First-principles data

With r²SCAN+D4, we obtain for Au₅AgSi (No. 123) a magnetic moment per atom of 0.00 μ_B/atom.

With r²SCAN+U, we obtain for NaMn3(CO3)4 (C2) a highest magnetic moment on any atom of 4.05 μ_B, a magnetic polarization J of 0.76 T, a magnitude of the spin polarization at the Fermi level of 100 % and a FM stabilisation energy against the most favourable competing order of 7 meV per magnetic atom.

With r²SCAN+rVV10, we obtain for SnS₂O₆F₂ (1 0 0) (No. 14) a surface energy of 0.22 J/m^2.

With r²SCAN, of the electrons alone, at long wavelengths, we obtain for W₂Ba₅N₇ (No. 2) an optical anisotropy Δn of 0.129 and a n of 2.381.

With r²SCAN+DMFT at 600 K, we obtain for Mn₂Cu₃Ba₄O₄S₄ (No. 72) (double counting: following, bands: r2scan, kelvin: 600) a relative change in resistivity for a tenfold reduction in the assumed scattering rate of 7 %, a DMFT power factor in the paramagnetic state at 600 K of 0.0 μW/(cm K²) and an electronic thermal conductivity κ_e in the paramagnetic state at 600 K from DMFT of 0.6 W/mK.

With AMSET without the carriers' screening of phonons (r²SCAN's bands fitted to HSE06's, with spin-orbit coupling), we obtain for chalcopyrite BeSiSb₂ (No. 122) an AMSET-calculated electron mobility μ_e at 900 K of 371 cm²/(V s), an n-type PF_max at 900 K calculated with AMSET of 79.9 μW/(cm K²), an AMSET-predicted Seebeck coefficient α at 900 K for 10¹⁹ cm⁻³ electron doping of -394 μV K⁻¹, a peak dimensionless figure of merit for electron carriers at 900 K with an assumed phonon thermal conductivity κ_ph of 2.54, an electron drift mobility along the second-best axis at T = 900 K from AMSET of 408 cm²/(V s) and a polar optical phonon scattering rate of electrons in the pure crystal at 900 K of 8.4 per ps.

Calculations on Ge2SiSe6 (C2/c) with r²SCAN+rVV10 yield an enthalpy of formation of -0.32 eV/atom.

Calculations on GdLa₃O (No. 221) with r2SCAN meta-GGA yield an enthalpy of formation of -1.23 eV/atom.

Calculations on magnesium indium telluride (1 0 1) (No. 82) with r²SCAN+rVV10 yield a surface energy of 0.48 J/m^2.

With r2SCAN meta-GGA, we obtain for BaTe₃O₇ (1 1 1̄) (No. 14) a surface energy of 0.42 J/m^2.

Calculations on Be₄IrV (No. 186) with r2SCAN meta-GGA yield a volume of 9.6 A^3/atom.

Calculations on Ho₂C₂Te (No. 15) with HSE06 hybrid DFT yield a density of 8.17 g/cm³ and an energy relative to competing phases of 0 meV atom⁻¹.

Calculations on GaRhTa (No. 194) with r²SCAN+rVV10 yield a modulus of rigidity of 59 GPa and an elastic modulus of 163 GPa.

Calculations on BiCaO₃ (No. 146) with r2SCAN meta-GGA yield a K_0 of 104 GPa.

With Boltzmann equation in r²SCAN+rVV10, we obtain for InAgSiSe₄ (No. 82) a fraction of the phonon thermal conductivity carried by interband tunneling at 300 K (r2SCAN BTE) of 3.27 %, an anisotropy factor κ_lat(max)/κ_lat(min) at T = 300 K from the BTE with the r2SCAN meta-GGA of 1.12, a lattice thermal conductivity along the least conductive direction at 300 K (BTE, r2SCAN) of 1.93 W/mK, a mean relative phonon linewidth at 300 K (BTE, r2SCAN) of 2.20 % and an average κ_lat (r2SCAN+vdW, 300 K) of 2.08 W/mK.

Calculations on Sc₆AsS₅ (1 0 1̄) (No. 12) with r2SCAN meta-GGA yield an electron work function of 2.84 eV.

With r²SCAN+rVV10, we obtain for HfSrSb₂ (No. 166) a magnetic moment per atom of 0.00 μ_B/atom.

With r2SCAN meta-GGA, we obtain for lithium tetrathiophosphate (No. 121) an enthalpy of formation of -1.07 eV/atom.

With r²SCAN with the gap of HSE06, with independent particles, we obtain for SnHf₃O₈ (No. 3) a film k at 193 nm of 0.21 and a refractive index n of the film at 193 nm of 2.58.

With r²SCAN, with independent particles, we obtain for Rh₂Sc₃Y₂ (No. 15) a film k at 193 nm of 1.81, a refractive index n of the film at 193 nm of 1.13 and a thickness needed to block 193 nm light to OD 3 of 62 nm.

Calculations on aluminium monotelluride (No. 194) with a model fitted to full electron-phonon transport (PBEsol, on bands fitted to HSE06's, with spin-orbit coupling) yield a p-type PF_max of 8 μW/(cm K²).

Calculations on Sr₂MgB₂O₆ (No. 12) with r²SCAN+rVV10 yield a theoretical energy band gap of 5.46 eV. When Sr2MgB2O6 (C2/m) is measured, the optical gap is 7.21 eV (single crystal, UV cut-off edge in transmission).

Calculations on TaSb₃O₈ (No. 7) with Boltzmann equation in the hybrid HSE06 yield a relative coherence contribution to the lattice thermal conductivity at 300 K (BTE, HSE06) of 16.73 %, a ratio of the largest to the smallest principal lattice thermal conductivity at 300 K calculated with the HSE06 hybrid functional of 1.54, a κ_L along the lowest-κ_L direction (HSE06, 300 K) of 2.66 W/mK, an average frequency-normalised phonon broadening at 300 K at the HSE06 level of 2.6 % and a HSE06-BTE ⟨κ_l⟩ at 300 K of 3.36 W/mK.

Calculations on WLa₆O₁₂ (No. 148) with fully quasi-harmonic phonons in HSE06 (with r²SCAN's k-mesh correction) yield an α_V/3 (300 K, full QHA, HSE06) of 10.3 ppm/°C.